DFT results

According to r2SCAN meta-GGA, a (111)-oriented surface of keatite (silica) (remark: may be polar) has a surface energy σ of 2.05 J m⁻². Experiment gives SiO2 (amorphous) a mean surface energy of 0.259 J/m² (296 K, heat of solution). According to r²SCAN+rVV10, BaHfTe3 (barium hafnium telluride) (Pnma, #62) has a rigidity modulus of 26 GPa and a Young's modulus of 65 GPa. At the r2SCAN meta-GGA level, Ga12Zn5O2N14 (Pnnm, #58) shows a rigidity modulus of 83 GPa and a Young's modulus of 214 GPa. At the r²SCAN+rVV10 level, Sn3SeS2 (Pnma, #62) shows a volume of 25.5 Å³/atom. At the r2SCAN meta-GGA level, Sr2Al2TiGeO12B2 (P-3, #147) shows a computed band-gap energy of 3.05 eV. At the r2SCAN meta-GGA level, La3Be2P4N11 (P4bm) shows a volume of 12.3 Å³/atom. According to r2SCAN meta-GGA, CsNa2As4 (cesium sodium arsenide) (P4/mmm, #123) has a computed band-gap energy of 0.00 eV. According to HSE06 hybrid DFT, delafossite cuprous chromite (temperature: 300) (remark: without scattering by spins) has a lattice thermal conductivity (LTC) along the highest-LTC direction, HSE06-BTE, 300 K of 94.72 W m⁻¹ K⁻¹, an isotopically pure mean κL at 300 K (HSE06, BTE) of 86.02 W m⁻¹ K⁻¹, a lattice thermal conductivity along the a axis at 300 K from the Boltzmann transport equation with HSE06 of 77.98 W m⁻¹ K⁻¹, a κ_lat along the b axis at 300 K from the phonon Boltzmann equation in HSE06 of 77.98 W m⁻¹ K⁻¹ and a lattice part of the thermal conductivity parallel to c at 300 K (Boltzmann transport theory, HSE06 hybrid DFT) of 94.72 W m⁻¹ K⁻¹. Experiment gives CuCrO2 (R-3m) a thermal conductivity of 5.5 W/(m K) (polycrystal, 300 K). At the r2SCAN meta-GGA level, GaMgBaNaSe2S2 (P-4, #81) shows a mass density of 3.82 g/cm³ and a cohesive energy per atom of 3.85 eV atom⁻¹. At the r²SCAN+U level, CsCr3O8 (cesium chromium oxide) (Pnma, #62) shows a maximum magnetic moment on an individual atom of 2.31 μ_B, a μ_0M_s of 0.00 T and an energy gain of the FM state over the most stable alternative spin configuration of -7 meV per magnetic atom. According to r²SCAN+rVV10, a (130)-oriented surface of Li2TiSe3 (lithium titanium selenide) (C2/m, #12) has a surface energy σ of 0.54 J m⁻². According to Boltzmann equation in r²SCAN, with Cu's mass set to 7, BeCuLiSiS4 (I-4, #82) (temperature: 300, mass of: Cu, mass: 7.0) has a κl,avg (300 K, BTE, r2SCAN, mass of one element modified) of 25.92 W m⁻¹ K⁻¹, a lattice thermal conductivity along the most conductive direction at 300 K (BTE, r2SCAN, atomic mass of one element changed) of 29.90 W m⁻¹ K⁻¹, a lowest directional κL at 300 K (r2SCAN, phonon BTE, mass of one element altered) of 23.93 W m⁻¹ K⁻¹, a ratio of maximum to minimum directional lattice thermal conductivity at 300 K from the Boltzmann transport equation with r2SCAN and an altered atomic mass for one element of 1.25, a direction-averaged κL at 300 K without isotope scattering (r2SCAN phonon BTE, modified atomic mass for one element) of 26.43 W m⁻¹ K⁻¹ and an average frequency-normalised phonon broadening at 300 K from Boltzmann transport in r2SCAN with a modified mass for one element of 1.48 %. According to HSE06 hybrid DFT, FeOsAs4 (iron osmium arsenide) (P2/m, #10) has a computed band-gap energy of 1.26 eV. At the r²SCAN+rVV10 level, SrBeI4 (strontium beryllium iodide) (I4_1/a, #88) shows a phononic thermal conductivity κph parallel to the crystallographic a axis at 300 K from the BTE at the r2SCAN level of 0.84 W m⁻¹ K⁻¹, a κ_lat,b (300 K, BTE, r2SCAN) of 0.84 W m⁻¹ K⁻¹, a r2SCAN BTE lattice thermal conductivity along c at 300 K of 0.42 W m⁻¹ K⁻¹, a phonon MFP at 50% of cumulative κL at 300 K from the Boltzmann transport equation with r2SCAN of 6.1 nm, a direction-averaged phonon thermal conductivity of the isotopically pure crystal at 300 K from the Boltzmann transport equation with r2SCAN of 0.70 W m⁻¹ K⁻¹ and a four-phonon scattering rate of heat-carrying phonons normalized to their total rate at 300 K (Boltzmann equation, r2SCAN functional) of 10.5 %. According to r2SCAN meta-GGA, Ba4P2O (Cmce, #64) has a net magnetic moment μ of 0.00 Bohr magnetons per atom. At the r²SCAN+U level, Mn2V3F10 (manganese vanadium fluoride) (C2/m, #12) shows a formation energy per atom of -2.96 eV atom⁻¹. According to r2SCAN meta-GGA, Ba2AsF (R-3m) has a bulk modulus K of 29 GPa. According to r2SCAN meta-GGA, NaCd2InS4 (sodium cadmium indium sulfide) (I-42m, #121) has an energy separation to the next conduction band at the CBM of 2.03 eV, a minimum VB1–VB2 splitting over states near the VBM of 0.05 eV, a minimum eigenvalue of the hole effective-mass tensor of 0.83 m₀, a maximum eigenvalue of the hole effective-mass tensor of 1.14 m₀, a splitting between the spin-up and spin-down valence band maxima of 0.00 eV and a vertical energy spacing from the valence band edge to the next band below of 0.12 eV. At the r2SCAN meta-GGA level, Mg2Sc4Zr3N9 (magnesium scandium zirconium nitride) (Immm, #71) shows a mass density of 5.06 g/cm³, an energy relative to the most stable decomposition products of 4 meV atom⁻¹, a cohesive energy per atom of 6.35 eV atom⁻¹ and a N(EF) of 0.09 per eV per atom. At the Boltzmann equation in PET-MAD, on a structure that the potential relaxed and DFT didn't level, BeCu2SiSe4 (Pmn2_1, #31) (temperature: 300) shows a MLIP-BTE ⟨κ_lat⟩ at 300 K of 6.16 W m⁻¹ K⁻¹, a lattice thermal conductivity (LTC) along the highest-LTC direction, MLFF-based BTE, 300 K of 6.66 W m⁻¹ K⁻¹, a smallest principal value of the MLIP-based BTE lattice thermal conductivity tensor at 300 K of 5.58 W m⁻¹ K⁻¹, a lattice thermal conductivity anisotropy ratio κ_max/κ_min at 300 K (BTE, machine-learned potential) of 1.19, an isotropic average of κl at 300 K in the absence of isotopic disorder (MLFF-based Boltzmann transport calculation) of 6.23 W m⁻¹ K⁻¹ and a mean relative phonon linewidth at 300 K (BTE, machine-learning potential) of 1.73 %. According to r2SCAN meta-GGA, Li3B4C4 (P2/m, #10) has a bulk modulus K of 134 GPa. At the HSE06 with independent particles level, Al4Zn4Sb3AsTe4 (Pm, #6) (wavelength: 248) shows an α_HSE06(248 nm) of 150.07 per μm and a HSE06 high-frequency dielectric constant in the independent-particle approximation of 8.07. At the r2SCAN meta-GGA level, Ca2MgN (R-3m) shows a net magnetic moment μ of 0.00 Bohr magnetons per atom. According to DFT (PBEsol), LaPd2Cd3 (P6/mmm) has a formation energy per atom of -0.49 eV atom⁻¹. At the r2SCAN meta-GGA level, MgMo2N3 (magnesium molybdenum nitride) (P6_3/mmc, #194) shows a bulk modulus K of 286 GPa. According to r2SCAN meta-GGA, Be2SiP2S (I-4m2, #119) has a mass density of 2.43 g/cm³, an energy relative to the most stable decomposition products of 24 meV atom⁻¹ and a cohesive energy per atom of 4.35 eV atom⁻¹. According to r²SCAN, for the best-conducting or the mean polarisation, K2TaWO6 (Fm-3m) has an Epl of the lowest plasmon mode (best-conducting or average polarization) of 1.91 eV. At the r2SCAN meta-GGA level, NaNbTe2 (sodium niobium telluride) (P6_3/mmc, #194) shows a net magnetic moment μ of 0.00 Bohr magnetons per atom. According to r2SCAN meta-GGA, Ti2W7Sn (P4/mmm) has a mass density of 15.27 g/cm³, an energy relative to the most stable decomposition products of 66 meV atom⁻¹, a cohesive energy per atom of 6.91 eV atom⁻¹ and a N(EF) of 0.61 per eV per atom. At the r²SCAN+rVV10 level, SrCsAsSe4 (P2_12_12_1, #19) shows a net magnetic moment μ of 0.00 Bohr magnetons per atom. At the HSE06 with spin-orbit coupling where it matters, over all directions level, Mg4Se3S (P6_3/mmc, #194) shows a CBM effective mass of 0.34 m₀. According to HSE06 hybrid DFT, PdSi2O5 (Pnma, #62) has a computed band-gap energy of 3.10 eV.